Computed values

rigid-ion Morse (force field) run on Sc2TiO5 (space group Cmcm) finished: volume = 12.7 Å³ per atom
LDA run on TlGaPBi (space group Cc, no. 9) finished: volume = 28.0 Å³ per atom
r²SCAN+D3(BJ) run on In2NbTi (space group P4/mmm, no. 123) finished: volume = 18.8 Å³ per atom
LDA run on Cd4S2SeTe (space group C2/m, no. 12) finished: volume = 21.9 Å³ per atom
HSE06 run on Cu5Co (space group P4/mmm, no. 123) finished: volume = 12.0 Å³ per atom
PET-MAD-S 1.6+D3(BJ) (machine-learned potential) run on In4BAs2PSb2 (space group Cm) finished: volume = 26.2 Å³ per atom
LDA run on Ni4BP (space group P4/mmm, no. 123) finished: volume = 10.2 Å³ per atom
r²SCAN+D3(BJ) run on YBiSe2F2 (space group Pm) finished: volume = 20.2 Å³ per atom
HSE06 run on VTiGe (space group P4/nmm, no. 129) finished: volume = 14.8 Å³ per atom
GGA-PBEsol run on ZnRu3Ge2 (space group P4/mmm, no. 123) finished: volume = 13.4 Å³ per atom
AM05 run on Li2Pb2PSb (space group R3m) finished: volume = 27.2 Å³ per atom
HSE06+D3(BJ) run on NaH2N (space group P-42_1m, no. 113) finished: volume = 9.0 Å³ per atom [lab value: NaH2N (Fddd): volume = 11.79 Å³/atom (diffraction)]
LDA run on AlIn3SbP3 (space group Pmm2, no. 25) finished: volume = 25.6 Å³ per atom
mBEEF run on ordered K2S0.5Se0.5 (space group P4/mmm, no. 123) finished: volume = 36.2 Å³ per atom
r²SCAN+SOC run on Au2Cs3I (space group Immm, no. 71), uniaxial strain ε = -2% along [001] finished: volume = 51.6 Å³ per atom
TM run on RuLaAs2 (space group R-3m, no. 166) finished: volume = 19.7 Å³ per atom
GGA-PBEsol run on Mg2InSbO6 (space group R3) finished: volume = 11.3 Å³ per atom
PET-OMat-S (machine-learned potential) run on V2ZrTiN4 (space group P3m1, no. 156) finished: volume = 11.7 Å³ per atom
GGA-PBEsol run on RbH (space group P6_3/mmc, no. 194) finished: volume = 25.5 Å³ per atom [lab value: RbH (Fm-3m): volume = 27.50 Å³/atom (diffraction)]
HISS run on Nb2ZrN3 (space group P4/nmm, no. 129) finished: volume = 10.9 Å³ per atom
OFR2 run on Pt2Mg2Sr2Si3Ge (space group C2, no. 5) finished: volume = 19.3 Å³ per atom
HSE06 run on InMn2B2 (space group Cmmm, no. 65) finished: volume = 10.2 Å³ per atom
HISS run on AlY2Si2 (space group Immm, no. 71), (001)-plane biaxial strain: +0.5% finished: volume = 20.3 Å³ per atom [lab value: unstrained AlY2Si2 (Immm): volume = 20.17 Å³/atom (diffraction)]
vdW-DF-cx run on Pb5SSe3Te (space group I4mm, no. 107) finished: volume = 29.8 Å³ per atom